First-principles data

Q: What does HSE06 hybrid DFT give for corundum-type gallia?
A: The calculated E_gap is 4.70 eV.
As measured, it has a band gap of 5.1 eV (α, corundum).

Q: What does r2SCAN meta-GGA give for YMg2Pd5 [#139]?
A: The cell volume per atom is 16.4 Å³/atom.

Q: What does r2SCAN+rVV10 give for the (221) surface of Ba3Sc(CO3)F7 [Cmcm]?
A: The surface formation energy is 0.58 J m-2.

Q: What does r2SCAN meta-GGA give for a VPt8(301) slab [#139]?
A: The vacuum work function is 5.46 eV.

Task: estimate the HSE06 hybrid DFT result for strontium metaniobate (SrNb2O6) [#62].
Answer: calculated minimum direct band gap 4.48 eV, calculated electronic band gap Eg with SOC included 4.48 eV, volumetric mass density 5.19 g/cc and energy above the convex hull of competing phases -31 meV atom⁻¹
Measurements on SrNb2O6 (P21/c) find a band gap of 4.18 eV (powder, UV-vis diffuse reflectance absorption edge). Measurements on SrNb2O6 (monoclinic, P21/c) find a density of 5.11 g/cm³ (298 K).

Task: estimate the r2SCAN+U result for CoPt3O6 [#65].
Answer: cell volume per atom 11.2 Å³/atom

Q: What does HSE06 hybrid DFT give for BeZnSi2As4 [#121]?
A: The highest principal lattice thermal conductivity at 300 K from the Peierls–Boltzmann equation with the HSE06 hybrid functional is 45.55 W/m-K.

Task: estimate the r2SCAN meta-GGA result for a Sc2GaGe(111) slab [#38].
Answer: surface formation energy 1.21 J m-2

Task: estimate the r2SCAN meta-GGA result for Y2W2O7 [#160].
Answer: maximum on-site magnetic moment 1.02 Bohr magnetons, magnetic polarization J 0.00 T, magnitude of the spin polarization at the Fermi level 0.00 % and energetic preference for ferromagnetism over the lowest-lying alternative ordering -12 meV per magnetic atom

Q: What does r2SCAN meta-GGA give for a PdB2O4(210) slab [#122]?
A: The surface formation energy is 1.28 J m-2.

Task: estimate the r2SCAN+U, with HSE06's ε∞ result for Li2CoGeO4 [#7].
Answer: piezoelectric voltage coefficient g33 along the direction of its maximum 131.0 mV m/N, maximum thickness-extensional electromechanical coupling k_t² 8.9 %, max. thickness-shear k² 10.7 % and (e31,f²/ε)_max 8.0 GPa

Task: estimate the r2SCAN meta-GGA result for AgCd2AlTe4 [#82].
Answer: volumetric mass density 5.49 g/cc, energy above the convex hull of competing phases 6 meV atom⁻¹ and atomisation energy per atom 2.71 eV per atom

Task: estimate the GGA-PBEsol result for Heusler Co2FeGa.
Answer: mean spin polarization of the phonon-limited electrical conductivity 89 %, highest spin polarisation of the phonon-limited conductivity along any direction 89 %, magnitude of the average transport spin polarization (electron–phonon scattering only) 89 % and phonon contribution to the resistivity at T = 300 K along the best-conducting axis 6.09 μΩ cm

Task: estimate the r2SCAN meta-GGA result for a CdSiAsP(010) slab [#9].
Answer: ionization potential (IP) 5.61 eV

Q: What does r2SCAN meta-GGA give for W3Mo13 [Amm2]?
A: The net spin moment is 0.00 μB/atom.

Q: What does r2SCAN meta-GGA give for 4H-zinc(II) sulfide [#186]?
A: The volumetric mass density is 4.13 g/cc, the energy above the convex hull of competing phases is -599 meV atom⁻¹ and the atomisation energy per atom is 3.18 eV per atom.
As measured, ZnS (hexagonal, P63mc) has a density of 4.09 g/cm³. As measured, ZnS (phase not stated) has a cohesive energy of 615.51 kJ/mol, or 3.1897 eV per atom (atomisation enthalpy at 298 K).

Task: estimate the G0W0@r2SCAN result for copper(I) arsenide (Cu3As) [#221].
Answer: excited-electron lifetime at 2 eV from one-shot GW 17.6 fs, mean free path for inelastic scattering of 2 eV electrons at the G0W0 level 17.0 nm, mean free path for inelastic scattering of 5 eV electrons at the G0W0 level 3.9 nm, hot-hole lifetime at 2 eV (G0W0) 15.3 fs and hole λ_inel (2 eV, G₀W₀) 1.8 nm

Task: estimate the r2SCAN meta-GGA result for RhGa5 [I4/mcm].
Answer: shear modulus μ 32 GPa and E 87 GPa

Q: What does r2SCAN meta-GGA give for Mg3NiO4 [#221]?
A: The maximum on-site magnetic moment is 1.56 Bohr magnetons, the magnetic polarization J is 0.00 T and the energetic preference for ferromagnetism over the lowest-lying alternative ordering is -209 meV per magnetic atom.

Task: estimate the r2SCAN meta-GGA result for Sc12Ni6Bi [#204].
Answer: volumetric mass density 4.92 g/cc, energy above the convex hull of competing phases 8 meV atom⁻¹, atomisation energy per atom 4.55 eV per atom and density of states at the Fermi level 1.05 per eV per atom

Task: estimate the full matrix elements in PBEsol, on HSE06's bands result for Zn2GeSiAs4 [#82] (carriers: electrons).
Answer: mobility of electrons from a full-matrix-element calculation 1800 cm²/(V s)

Q: What does r2SCAN meta-GGA give for a NbMo4(12-35) slab [#166]?
A: The vacuum work function is 3.93 eV.

Task: estimate the r2SCAN meta-GGA result for Sc3Se4 [R-3m].
Answer: shear modulus μ 20 GPa and E 50 GPa

Q: What does r2SCAN meta-GGA give for Zr4TaC4 [I4/m]?
A: The maximum on-site magnetic moment is 0.11 Bohr magnetons, the magnetic polarization J is 0.03 T, the magnitude of the spin polarization at the Fermi level is 4 % and the energetic preference for ferromagnetism over the lowest-lying alternative ordering is 4 meV per magnetic atom.